DFT results

formula	symmetry	theory	result	experiment
Ba2BiAlTe5	Cmc21	r²SCAN+rVV10	pressure derivative of the band gap -18.8 meV/GPa; calculated volumetric deformation potential of the energy gap 0.61 eV; calculated change in the smallest direct energy gap per unit volumetric strain 0.40 eV; hydrostatic bulk modulus 32.3 GPa	-
CuGaOS	P21/c	DFT-r2SCAN	pressure derivative of the band gap 115 meV/GPa; calculated volumetric deformation potential of the energy gap -7.39 eV; calculated change in the smallest direct energy gap per unit volumetric strain -7.79 eV; hydrostatic bulk modulus 64.0 GPa	-
BaTe3O7	P21/c	DFT-r2SCAN	pressure derivative of the band gap -27.4 meV/GPa; calculated volumetric deformation potential of the energy gap 1.00 eV; calculated change in the smallest direct energy gap per unit volumetric strain 0.86 eV; hydrostatic bulk modulus 36.6 GPa	-
ordered Ba1.5Ca0.5CoO4	P-3m1	r²SCAN+U	pressure derivative of the band gap -10.7 meV/GPa; calculated volumetric deformation potential of the energy gap 0.84 eV; calculated change in the smallest direct energy gap per unit volumetric strain 0.56 eV; slope of ln(magnetic moment) vs. ln(volume) 0.06; hydrostatic bulk modulus 79.0 GPa	-
P2Se	P21/m	r²SCAN+rVV10	pressure derivative of the band gap -65.1 meV/GPa; calculated volumetric deformation potential of the energy gap 1.61 eV; calculated change in the smallest direct energy gap per unit volumetric strain -1.14 eV; hydrostatic bulk modulus 24.7 GPa	-
α-Zn2V2O7	-	DFT-r2SCAN	pressure derivative of the band gap -53.1 meV/GPa; calculated volumetric deformation potential of the energy gap 2.74 eV; calculated change in the smallest direct energy gap per unit volumetric strain 1.54 eV; hydrostatic bulk modulus 51.5 GPa	bulk modulus 58 GPa (powder, synchrotron XRD under pressure)
CaAl2Se4	I422	r²SCAN+rVV10	pressure derivative of the band gap -33.1 meV/GPa; calculated volumetric deformation potential of the energy gap 1.27 eV; calculated change in the smallest direct energy gap per unit volumetric strain 1.59 eV; hydrostatic bulk modulus 38.5 GPa	-
ordered FeAs0.5P1.5	Pm	DFT-r2SCAN	pressure derivative of the band gap 4.4 meV/GPa; calculated volumetric deformation potential of the energy gap -0.77 eV; calculated change in the smallest direct energy gap per unit volumetric strain -1.38 eV; hydrostatic bulk modulus 174 GPa	-
MnSc2TiO6	R3	r²SCAN+U	pressure derivative of the band gap -24.0 meV/GPa; calculated volumetric deformation potential of the energy gap 4.21 eV; calculated change in the smallest direct energy gap per unit volumetric strain 4.24 eV; slope of ln(magnetic moment) vs. ln(volume) 0.08; hydrostatic bulk modulus 175 GPa	-
BaSrMnSe3	Pnma	r²SCAN+rVV10	pressure derivative of the band gap -55.5 meV/GPa; calculated volumetric deformation potential of the energy gap 2.46 eV; calculated change in the smallest direct energy gap per unit volumetric strain 2.46 eV; slope of ln(magnetic moment) vs. ln(volume) 0.11; hydrostatic bulk modulus 44.3 GPa	-
Sb2Se2S	R-3m	r²SCAN+rVV10	pressure derivative of the band gap -154 meV/GPa; calculated volumetric deformation potential of the energy gap 4.89 eV; calculated change in the smallest direct energy gap per unit volumetric strain 4.89 eV; hydrostatic bulk modulus 31.7 GPa	-
Ca2AgRuO6	R3	DFT-r2SCAN	pressure derivative of the band gap 25.1 meV/GPa; calculated volumetric deformation potential of the energy gap -2.35 eV; calculated change in the smallest direct energy gap per unit volumetric strain -2.58 eV; slope of ln(magnetic moment) vs. ln(volume) -0.48; hydrostatic bulk modulus 93.6 GPa	-